First-principles data

| compound | symmetry | system | experiment | method | remark | result |
|---|---|---|---|---|---|---|
| CeCuGe | P63/mmc | -1.6% biaxial strain in the (0001) plane | unstrained CeCuGe (P63/mmc): ordered moment 1.11 μB (for Ce, 1.5 K, neutron powder diffraction) | AM05+SOC | - | average DOS within approximately ±0.2 eV of the Fermi level 2.780 states/eV per atom; largest on-site spin moment 0.619 Bohr magnetons; maximum magnitude of the site-projected orbital moment 0.414 Bohr magnetons |
| Pt (platinum) | - | - | volume 15.08 Å³/atom (diffraction) | PBEsol | - | mean atomic volume 15 A^3/atom |
| hexagonal Al3Pd2Y | P6/mmm | -1.5% equibiaxial strain in (10-10) | - | HISS | - | mean atomic volume 17 A^3/atom |
| tetragonal Ru2BaSb2 | I4/mmm | - | - | revTPSS | - | enthalpy of formation -0.4 eV per atom |
| tetragonal HgNa2SiS4 | I-42m | - | - | PBEsol | without LO-TO splitting | maximum zone-center phonon frequency (no LO-TO splitting) 525 cm-1 |
| MnPtCu2 | I4/mmm | +4.5% uniaxial strain along [110] | - | HSE06 | - | theoretical E_g 0.0 eV |
| HfCuAg | I4mm | - | - | PET-OMat-S (machine-learned potential) | - | elastic tensor component C44 55.52 GPa; Voigt-Reuss-Hill Poisson ratio ν_VRH 0.395 |
| La3CuSnSe7 | P63 | -4.5% uniaxial strain along [11-20] | - | PBEsol | - | mean atomic volume 25 A^3/atom |
| tetragonal AlCu | P4mm | - | AlCu (body-centered orthorhombic): band gap 0 eV (metallic, no gap) | HSE06 | - | theoretical E_g 0.0 eV |
| triclinic PdS2Cl6 | P-1 | - | - | r2SCAN+D3(BJ) | without LO-TO splitting | maximum zone-center phonon frequency (no LO-TO splitting) 494 cm-1 |
| wurtzite indium(III) arsenide | P6_3mc | +1.6% [0001] uniaxial strain | unstrained InAs (F-43m): volume 27.79 Å³/atom (diffraction) | LAK | - | mean atomic volume 30 A^3/atom |
| rhombohedral CuSr2O2F | R-3m | - | - | r2SCAN+rVV10 | - | enthalpy of formation -2.7 eV per atom |